DFT results

C4H6CoO6 (No. 14) by r2SCAN+U+rVV10 -> volume 8.7 Å³ per atom [lab value: volume 9.86 Å³/atom (20 K, diffraction)]
Sn2NiTi6 (No. 189) by DFT (r2SCAN) -> volume 17.6 Å³ per atom
Y6P3TeSe2 (C2/m) by DFT (r2SCAN) -> volume 24.3 Å³ per atom
Rh3TeBr7 (No. 156) by r2SCAN+rVV10 -> volume 25.8 Å³ per atom
AgTl2AsCl6 (No. 87) by r2SCAN+rVV10 -> volume 26.0 Å³ per atom
InZnNi2 (No. 225) by DFT (r2SCAN) -> volume 13.4 Å³ per atom
Au3Sr3Si (No. 12) by DFT (r2SCAN) -> volume 27.6 Å³ per atom
PuMgRbBr6 (No. 163) by r2SCAN+U -> volume 38.0 Å³ per atom